- PtSbTe (space group P213): DFT (r2SCAN) bulk modulus B0 101 GPa
- trigonal CoIBr (space group P3m1, trigonal): r2SCAN+U+rVV10 net spin moment 0.00 Bohr magnetons per atom
- orthorhombic ordered Rb1.5Na0.5O (space group Ibam, orthorhombic): r2SCAN+rVV10 shear modulus 11 GPa, Young's modulus 29 GPa
- orthorhombic Na3Pd2Sb (space group Amm2, orthorhombic): DFT (r2SCAN) mean atomic volume 21.7 Å3/atom
- Hg2O (space group C2/c): hybrid DFT (HSE06) computed smallest direct gap 1.75 eV
- monoclinic NaLi2WO3F3 (space group P21/m, monoclinic): r2SCAN+rVV10 net spin moment 0.00 Bohr magnetons per atom
- GdPd (space group Pm-3m): DFT (r2SCAN) largest atomic magnetic moment 7.12 μ_B, saturation magnetic polarisation Js 0.00 T, Fermi-level spin polarization magnitude 0.0 %, ferromagnetic stabilization energy relative to the lowest competing magnetic order -4.8 meV per magnetic atom [expt.: GdPd (CrB type, Cmcm): saturation magnetisation 2.02 T (polycrystal, 3.95 K, vibrating sample magnetometer)]
- orthorhombic TlBaO2Br (space group Cmcm, orthorhombic): hybrid DFT (HSE06) computed smallest direct gap 2.41 eV, density 6.01 g/cc, E_hull (compound itself excluded from the hull) 69 meV/atom
- hexagonal AgO (space group P63/mmc, hexagonal): DFT-PBE density 7.95 g/cc, E_hull (compound itself excluded from the hull) 217 meV/atom, E_coh per atom 2.71 eV atom⁻¹, DOS(EF) 0.81 per eV per atom [expt.: AgO (P21/c): density 7.44 g/cm³ (298 K)]
- trigonal Rb2Sr3O4 (space group P-3m1, trigonal): r2SCAN+U ΔEf -2.35 eV atom⁻¹
- orthorhombic ordered Sr0.75Ca0.25O (space group Cmmm, orthorhombic): AFQMC on cohesion (with the RPA's size correction) auxiliary-field QMC cohesive energy E_coh 5.27 eV atom⁻¹, correlation share of E_coh 36 %
- monoclinic GdMoO4 (space group P2/c, monoclinic): DFT-PBE largest atomic magnetic moment 6.76 μ_B, saturation magnetic polarisation Js 0.92 T, Fermi-level spin polarization magnitude 100 %
- BaLa2CrS5 (space group I4/mcm): DFT-PBE mean atomic volume 24.4 Å3/atom
- hexagonal Tb3TiBi5 (space group P63/mcm, hexagonal): r2SCAN+rVV10 ΔEf -0.78 eV atom⁻¹
- rhombohedral La2ZnTiO6 (space group R-3, rhombohedral): hybrid DFT (HSE06) computed Eg 4.86 eV [expt.: La2ZnTiO6 (P21/c): band gap 3.9 eV (powder, diffuse reflectance)]
- Hf2Ga (space group I4/mcm): DFT-PBE mean atomic volume 19.9 Å3/atom [expt.: volume 19.74 Å³/atom (diffraction)]
- orthorhombic Hg3IBr5 (space group Cmc21, orthorhombic): r2SCAN+rVV10 ΔEf -0.51 eV atom⁻¹
- orthorhombic CaYCu4 (space group Imm2, orthorhombic): DFT (r2SCAN) mean atomic volume 17.9 Å3/atom
- RbAlMoI7 (space group C2/m): r2SCAN+rVV10 mean atomic volume 39.5 Å3/atom
- orthorhombic OsAsS (space group Fdd2, orthorhombic): DFT (r2SCAN) density 10.01 g/cc, E_hull (compound itself excluded from the hull) 20 meV/atom, E_coh per atom 5.07 eV atom⁻¹ [expt.: OsAsS (arsenopyrite type, P21/c): density 10.03 g/cm³ (298 K, X-ray density)]
- triclinic YWO4Br (space group P-1, triclinic), compare: mixture: RPBE RPBE equilibrium volume 19.34 Å3/atom, energy of formation E_f at the RPBE level -2.441 eV atom⁻¹
- cubic SmCu2In (space group Fm-3m, cubic): the Hubbard-I limit (on PBEsol, with multiplets scaled to measurement) position of the empty 4f level relative to EF 1.53 eV, rare-earth valence (Hubbard-I) 3
- hexagonal Cs2S (space group P63/mmc, hexagonal): GW (G₀W₀@HSE06) computed Eg 4.36 eV
- orthorhombic Ba2SmInSe5 (space group Cmc21, orthorhombic): r2SCAN+rVV10 (remark: 4f moments left out) net spin moment 0.00 Bohr magnetons per atom
- hexagonal Ba3CaMn3O9 (space group P-6m2, hexagonal): PBE+U ΔEf -2.50 eV atom⁻¹
- ThZr2O6 (space group C2/c): hybrid DFT (HSE06) computed smallest direct gap 5.41 eV
- L21 Co2MnGe: DFT-PBE net spin moment 1.25 Bohr magnetons per atom [expt.: saturation moment per atom 1.33 μB (bulk)]
- tetragonal Sc2TiFeRh4B2 (space group P4/mbm, tetragonal): DFT (r2SCAN) ΔEf -0.84 eV atom⁻¹
- orthorhombic BeBrF (space group Cmc21, orthorhombic): hybrid DFT (HSE06) computed Eg 6.81 eV
- rhombohedral LuOF (space group R-3m, rhombohedral): rev-vdW-DF2 mean atomic volume 14.0 Å3/atom
- monoclinic Tl3W2Br9 (space group Cm, monoclinic): r2SCAN+rVV10 computed smallest direct gap 1.66 eV
- hexagonal MnNiGe (space group P-62m, hexagonal): DFT (r2SCAN) ΔEf -0.33 eV atom⁻¹